Computed values

At the AM05 level, NaSnP (P63mc) shows a conduction-band effective mass of 0.28 mₑ.

According to PBE, CoOPtSe (R3m) (under uniaxial strain of +0.75% in the [1-100] direction) (remark: doubtful) has a near-Fermi-level density of states (DOS, window half-width ≈ 0.2 eV) of 0.436 states/eV per atom.

According to PBEsol, paraelectric lithium metaniobate (R-3c) ((11-20) plane strained biaxially by -1%) has a strain perpendicular to the (11-20) plane of 0.616 %.

According to r2SCAN+SOC, a 2D form of SeTeTi (remark: doubtful) has an ionisation energy of 5.64 eV.

When LuTaO4 (P2/c) at ambient pressure is measured, the volume is 11.92 Å³/atom (diffraction). According to PET-OMAD-S+D3(BJ) (machine-learned potential), LuTaO4 (P-4m2) (at 5 GPa) has an average volume per atom of 10.4 A^3/atom.

Experiment gives unstrained ZrMo2O8 (C2/c) a volume of 13.00 Å³/atom (diffraction). According to PET-OMat-S+D3(BJ) (machine-learned potential), ZrMo2O8 (P-3m1) (-1.5% biaxial strain in the (0001) plane) has an average volume per atom of 16.6 A^3/atom.

In the lab, ZnTe (F-43m) shows a formation enthalpy of -119.3 kJ/mol (298 K). At the PBE level, zinc telluride (ZnTe) (F-43m) shows a formation energy of -0.47 eV/atom.

According to GFN1-xTB (tight binding), Ge9Si (R3m) ((10-10) plane strained biaxially by +3%) has a strain energy E_s of 16.29 meV atom⁻¹ and an avg. in-plane stress (+ = tension) of 3.410 GPa.

At the PBE level, TaCrN2 (P-6) shows a net spin moment of 0.30 μB/atom.

According to PBE+SOC, intermetallic Ag2In (P63/mmc) has a near-Fermi-level density of states (DOS, window half-width ≈ 0.2 eV) of 0.260 states/eV per atom.

According to r2SCAN, intermetallic MnFeCo2Ni4 (Pmm2) (under uniaxial strain of -2% in the [100] direction) has a near-Fermi-level density of states (DOS, window half-width ≈ 0.2 eV) of 0.681 states/eV per atom, a degree of spin polarisation around E_F of -59.19 % and a largest on-site spin moment of 3.476 μB.

At the PBEsol level, intermetallic TaNbMo3 (Cm) shows a shortest Ta–neighbor distance in the first coordination shell of 2.751 angstrom and a distance from Ta to its farthest first-shell neighbor of 3.208 angstrom.

At the HSE06 level, the scandium gallium aluminum oxide ScGaAl2O6 (R3) shows a theoretical minimum direct band gap of 6.503 eV.

At the rev-vdW-DF2 level, Mo3S2Te6W (Imm2) shows an average volume per atom of 23.6 A^3/atom.

At the PBE level, the hafnium zirconium nitride HfZrN2 (P-6m2) shows a near-Fermi-level density of states (DOS, window half-width ≈ 0.4 eV) of 0.259 states/eV per atom.

Experimentally, SnO2 (P42/mnm) has a bulk modulus of 203 GPa (polycrystal, ultrasonic). According to rigid-ion Morse (force field), fluorite-type tin(IV) oxide has a bulk modulus K of 233 GPa.

At the PBE level, TaWO4 (I41md) shows a near-Fermi-level density of states (DOS, window half-width ≈ 0.4 eV) of 0.312 states/eV per atom.

At the PBEsol0 level, Au2Na2SeTe (P4mm) (remark: doubtful: the k-mesh, or the interpolation on it, may be too coarse) shows a theoretical bandgap energy of 0.69 eV.

At the LDA level, Fe3Co4 (R-3m) (+0.8% uniaxial strain along [11-20]) shows a unit cell dimension c of 40.89 angstrom, a volumetric mass density of 9.938 g/cm³, a mean nearest-neighbor separation of 2.372 angstrom, a shortest Fe–neighbor distance in the first coordination shell of 2.364 angstrom, a distance from Fe to its farthest first-shell neighbor of 2.402 angstrom and a ⟨ε_⊥⟩ of -0.180 %.

According to WC, the silver palladium tin oxide Ag2PdSnO4 (I-4m2) has a near-Fermi-level density of states (DOS, window half-width ≈ 0.2 eV) of 0.312 states/eV per atom.

At the GFN1-xTB (tight binding) level, MoS4Se4W3 (Cm) ((100) plane strained biaxially by -0.8%) shows a theoretical bandgap energy of 1.41 eV.

At the PBE level, zinc-blende ZnSe (F-43m) (+0.5% biaxial strain in the (001) plane) (remark: doubtful) shows a strain perpendicular to the (001) plane of -0.559 %.

At the PBEsol level, GeHf3Ni3Si2 (P-62m) (12 GPa) shows a cell length a of 6.182 angstrom, a unit cell dimension c of 3.739 angstrom, a volumetric mass density of 11.28 g/cm³, a mean nearest-neighbor separation of 2.453 angstrom and an average of the 15 shortest interatomic distances from the Hf site of 2.880 angstrom.

According to B3LYP, the lead cadmium telluride Pb3CdTe4 (Imma) ((100) plane strained biaxially by -0.8%) has a theoretical minimum direct band gap of 1.613 eV.